DFT results

At the GFN1-xTB (tight binding) level, rhombohedral AlAsInP (space group R3m) (+3% (0001) biaxial strain) shows a volume of 24 Å³ per atom. At the DFT (PBEsol) level, rhombohedral yttria (Y2O3) (space group R-3c) shows a volume of 14 Å³ per atom. Measurements on Y2O3 (Ia-3) find a volume of 15.07 Å³/atom (298 K, diffraction).